According to PBE, NTaV (100) (P4/nmm, #129) (6.1 Å film) has a surface energy of 2.98 J/m2.

According to RPBE, a slab cut parallel to the (010) plane of CoB (cobalt monoboride) (about 11 Å thick) has a work function of 4.89 eV.

According to GFN1-xTB (tight binding), Si5GeN8 (Cc) has a calculated widest gap near the Fermi level of 4.059 eV and a calculated gap between filled and empty levels of 4.059 eV.

At the vdW-DF-cx level, an isolated sheet of GeSe (germanium selenide) shows an ionization energy of 4.69 eV.

As measured, undoped SrTiO3 (perovskite) has a band gap of 3.2 eV (indirect, approximate). According to r²SCAN, bismuth replacing titanium in SrTiO3 (strontium titanate) (Pm, #6) (1 in 6) has a calculated widest gap near the Fermi level of 1.130 eV and a calculated gap between filled and empty levels of 0.141 eV.

According to PBE, Na4MnNiCl8 (P2/m) has a largest spin moment on one atom of 4.462 μB and an energy of mixing from Na2MnCl4 and Na2NiCl4 in the Pbam structure of 1.128 meV/atom.

Experiment gives Pd3Th (P63/mmc) a formation enthalpy of -344 kJ/mol (give or take 0.033, by high-temperature direct synthesis calorimetry). According to r²SCAN, TiNi3-type Pd3Th (P63/mmc, #194) has an energy of formation of -0.96 eV/atom.

At the PBEsol level, the (001) facet of Ni2Ge (dinickel germanide) (Pnma, #62) (14.6 Å film) shows a work function of 4.39 eV.

At the PBEsol level, the (010) facet of Mg2SiO4 (magnesium orthosilicate) (Pbam, #55) (8.8 Å film) shows a surface energy of 1.70 J/m2.

At the PBEsol level, AgAl2Cu (11-20) (R3m, #160) (4.3 Å film) shows a density of states within about 0.2 eV of the Fermi level of 0.391 states/eV per atom.

According to r²SCAN, the neutral lithium interstitial in S4VW (P-6m2, #187) (24-atom cell) (remark: doubtful: the cells may differ in a second way, such as a distortion that only some of them made, so their differences needn't come from the stated change) has a density of states within about 0.4 eV of the Fermi level of 0.185 states/eV per atom.

At the PBE0@PBE level, an isolated sheet of Se2SnZn (R3m, #160) (1 layer) (remark: doubtful) shows an ionization energy of 6.26 eV.

According to PBE, Pb4Si5Ge3 (P3m1) has a volume of 28.0 Å³/atom.

According to PBEsol, chalcopyrite silver gallium sulfide (110) (4.0 Å film) has an ionization energy of 6.29 eV.

At the EAM (force field) level, a neutral copper vacancy (site 1 of 2) in 4H-copper (P63/mmc, #194) (36-atom cell, from the pure elements) shows a defect formation energy of 1.27 eV.

According to WC, cobalt replacing nickel (next to 2 Ag and 10 Ni) in AgNi7 (Fm-3m, #225) (14.3% Co) has a density of states within about 0.4 eV of the Fermi level of 1.445 states/eV per atom, a spin polarisation near the Fermi level of -65.53 %, a net spin moment of the cell of 4.939 μB and a largest spin moment on one atom of 1.702 μB.

At the HSE06 level, a (110) film of BaMg2N2 (about 11 Å thick (on the ordered crystal's own axes), with Sr for the outermost Ba) shows a calculated smallest direct gap of 0.485 eV.

According to TPSS, ordered Ga0.375Al0.625Sb0.875As0.125 (P1, #1) (remark: doubtful: it includes the strain energy of another functional's geometry) has an energy of formation of -0.15 eV/atom.

At the MACE-MPA-0 (machine-learned potential) level, HfSnGe4Si2O16 (Cm) shows a volume of 10.0 Å³/atom.

At the r²SCAN level, La4HfZr2O12 (R-3) shows a calculated band gap of 4.64 eV.

According to revPBE, the (0001) surface of dhcp La (P63/mmc) (21.2 Å film) has a density of states within about 0.2 eV of the Fermi level of 1.593 states/eV per atom.

According to r²SCAN, a (100) film of MnCoF4 (about 10 Å thick ({110} on the underlying tetragonal axes), with Br for the outermost F) has a work function of 5.35 eV.

At the r²SCAN level, a neutral Ga vacancy (site 3 of 4) in Ga2AlAsSb2 (Cm) (36-atom cell) shows a calculated gap between filled and empty levels of 0.000 eV.

According to optB88-vdW, RhRu5 (Pmm2, #25) has a density of states within about 0.4 eV of the Fermi level of 0.936 states/eV per atom.

According to PBEsol, a neutral arsenic antisite on the indium site (next to 1 As and 3 Sb) in CuPt-ordered InAs0.5Sb0.5 (28-atom cell) has a calculated gap between filled and empty levels of 0.000 eV.

According to PBE, boron replacing carbon in C2N4Si (Pn-3m, #224) (1 in 8) has a substitution energy of 0.42 eV.

According to PBE, the neutral nitrogen interstitial in Al8TaTi3 (Cm, #8) (24-atom cell, from the pure elements) (remark: doubtful: it includes the strain energy of another functional's geometry) has a defect formation energy of -0.93 eV.

According to PBE, the (100) surface of MnGaGe (P4/nmm) (5.9 Å film) (remark: doubtful) has a spin polarisation near the Fermi level of -27.45 %.

According to PBEsol, ordered Ta0.5Nb0.5WTe4 (Pm, #6) has an energy of formation of -0.27 eV/atom.

At the SCAN level, ordered Al0.5Ga0.5As (110) (P4/mmm, #123) (13.4 Å film) (remark: doubtful: it includes the strain energy of another functional's geometry) shows a surface energy of 0.47 J/m2.

According to PET-OMAD-S (machine-learned potential), C3HfTa2 (I4/mmm, #139) has a bulk modulus of 281 GPa.

According to PBE+D3(BJ), an isolated sheet of NbS2 (niobium disulfide) (P-3m1, #164) (4 layers) has a work function of 5.38 eV.